Crystal & Symmetry & System & Method & Remark & Result & experiment \\
\hline
C2Si3 & R3m & - & HSE06 & - & density of states within about 0.2 eV of the Fermi level 0.116 states/eV per atom & - \\
NaO$_{2}$RbZn & I4mm & - & G0W0+BSE & - & binding energy of the lowest direct exciton 1.202 eV; refractive index at 589 nm with excitons 1.752 & - \\
orthorhombic MgSiN2 & Pna21 & +2.4% uniaxial strain along [100], other dimensions held & PBEsol & - & computed smallest direct gap 4.240 eV & MgSiN2 (Pna21): smallest direct gap = 6.35 eV (film, optical transmittance) \\
Ca2ThS4 & Cmmm & - & r²SCAN+D3(BJ)-ATM & doubtful & hole mass (harmonic mean over directions) 1.355 m_e & - \\
Cd$_{2}$SSe$_{2}$TeZn$_{2}$ & Amm2 & - & PBEsol & - & hole mass (harmonic mean over directions) 0.150 m_e; shear modulus (Hill average) 20.24 GPa; Young's modulus (Hill average) 54.14 GPa; highest zone-centre vibration of the computed cell 253.6 cm⁻¹; energy of mixing from Cd4SSe2Te and Zn4SSe2Te in the Amm2 structure 14.14 meV/atom; Poisson's ratio (Hill average) 0.338 & - \\
HfIn & P2$_{1}$/m & - & MACE-MPA-0 (machine-learned potential) & - & volume 21.8 Å³ per atom & - \\
ZrReS4 & Cm & - & HSE06+D3(BJ) & - & energy of formation -1.17 eV per atom & - \\
LaNiPtSn & R3m & - & vdW-DF-cx & - & density of states within about 0.2 eV of the Fermi level 0.621 states/eV per atom; mean Fermi velocity 4.561 10⁵ m/s & - \\
AlAs$_{2}$Ga$_{2}$InN$_{2}$ & Pm & under 6 GPa pressure & HSE06 & - & computed band gap 0.00 eV & - \\
Ti6AgSn & P-6m2 & - & MS1 & doubtful: the average over energy may be far from the value at the Fermi level itself, and can even change the other way & density of states within about 0.2 eV of the Fermi level 1.129 states/eV per atom & - \\
RhRu$_{2}$Ta & I$\bar{4}$m2 & cell parameters taken from TaRhCu$_{2}$ & r2SCAN & - & resistivity from phonons at 300 K (in the basal plane) 13.67 μΩ cm; resistivity from phonons at 300 K (along c) 13.30 μΩ cm; electrons' mean free path at 300 K 5.731 nm & - \\
Al4P2AsSb & Amm2 & +1.5% biaxial strain in the (001) plane & r²SCAN+D3(BJ) & - & computed band gap 0.96 eV & - \\
CoPtNiSi3 & R3m & - & LDA & doubtful: it includes the strain energy of another functional's geometry & energy of formation -0.44 eV per atom & - \\
Cl$_{2}$HK$_{3}$ & P$\bar{3}$m1 & - & LDA & doubtful: it includes the strain energy of another functional's geometry & energy of formation -1.49 eV per atom & - \\
RuTa$_{4}$TiW$_{4}$ & P$\bar{1}$ & - & r2SCAN & - & density of states within about 0.4 eV of the Fermi level 0.641 states/eV per atom; shear modulus (Hill average) 92.26 GPa; Young's modulus (Hill average) 246.1 GPa; highest zone-centre vibration of the computed cell 277.4 cm⁻¹; energy of mixing from Ta2W2Ru and Ta2W2Ti in the C2/m structure -84.33 meV/atom; Poisson's ratio (Hill average) 0.334 & - \\
Fe$_{5}$W$_{3}$ & P4/mmm & under 3 GPa pressure & PBEsol+SOC & - & density of states within about 0.2 eV of the Fermi level 0.799 states/eV per atom; largest spin moment on one atom 2.050 μB; largest orbital moment on one atom, in size 0.098 μB & - \\
Ag$_{2}$Br$_{4}$Cl$_{2}$Hf & C2/m & - & SevenNet-l3i5 (machine-learned potential) & - & volume 32.2 Å³ per atom & - \\
Cu$_{2}$Ni$_{3}$Y & P6/mmm & - & MACE-MPA-0 (machine-learned potential) & - & shear modulus (Hill average) 62.32 GPa; Young's modulus (Hill average) 160.1 GPa; elastic constant C11 202.8 GPa; elastic constant C12 85.89 GPa; elastic constant C13 72.34 GPa; elastic constant C33 247.2 GPa & - \\
AsBeNa & P$\bar{6}$m2 & - & mTASK & - & hole mass (harmonic mean over directions) 0.358 m_e & - \\
Cd$_{2}$MgSeTe$_{2}$ & Imm2 & - & r2SCAN & - & lowest optical phonon at the zone centre (negative if imaginary) 35.29 cm⁻¹; mean lattice thermal conductivity at 300 K 4.452 W/(m K); mean lattice thermal conductivity at 300 K with a single isotope of each element 4.549 W/(m K) & - \\
AlSiSe & R-3m & on the lattice of AlSiS & HSEsol & - & computed smallest direct gap 2.650 eV & - \\
Br$_{3}$IO$_{2}$Ru$_{2}$ & P1 & cell parameters taken from Nb$_{2}$O$_{2}$IBr$_{3}$ & r²SCAN+rVV10 & - & mean distance to the nearest neighbour 2.250 Å; mean distance from the Ru site to its 2 nearest neighbours 1.939 Å & - \\
HfS$_{8}$Ti$_{2}$Zr & P3m1 & - & HSE06 & - & computed band gap 1.06 eV & - \\
C$_{3}$Ga$_{2}$Hf$_{5}$ & R$\bar{3}$m & under 4 GPa pressure & r2SCAN & - & change in volume -2.344 % & - \\